Calculated properties

- α-titanium aluminum carbide 312: GGA-PBEsol cell length a 3.053 Å, unit-cell edge length c 18.51 Å, crystallographic density D_x 4.327 g/cm^3, mean nearest-neighbor separation 2.218 Å [measured: a = 3.079, c = 18.589 Å (polycrystal, Rietveld refinement), density = 4.2 g/cm³ (312 MAX phase)]
- Pt3Pd2Ni3Si4 in Pm, +1.5% uniaxial strain along [001]: GGA-PBE cell length a 6.288 Å, unit cell dimension b 3.558 Å, unit-cell edge length c 7.288 Å, crystallographic density D_x 11.06 g/cm^3, mean nearest-neighbor separation 2.354 Å, shortest Si–neighbor distance in the first coordination shell 2.220 Å
- CrTiC2 in R-3m, rhombohedral, biaxial ε_∥ = +0.5%, (0001) plane: GGA-PBEsol cell length a 2.945 Å, unit-cell edge length c 14.38 Å, crystallographic density D_x 5.714 g/cm^3, mean nearest-neighbor separation 2.062 Å, shortest Ti–neighbor distance in the first coordination shell 2.118 Å, largest Ti–ligand distance in the first coordination shell 2.118 Å
- t-zirconia, biaxial ε_∥ = +2%, (001) plane: GGA-PBE cell length a 3.695 Å, unit-cell edge length c 5.242 Å, crystallographic density D_x 5.718 g/cm^3, mean nearest-neighbor separation 2.099 Å, shortest Zr–neighbor distance in the first coordination shell 2.099 Å, largest Zr–ligand distance in the first coordination shell 2.099 Å [measured: unstrained ZrO2 (P42/nmc): a = 3.599, c = 5.159 Å (powder X-ray diffraction); unstrained ZrO2 (tetragonal, P42/nmc): density = 6.1 g/cm³ (high-temperature form)]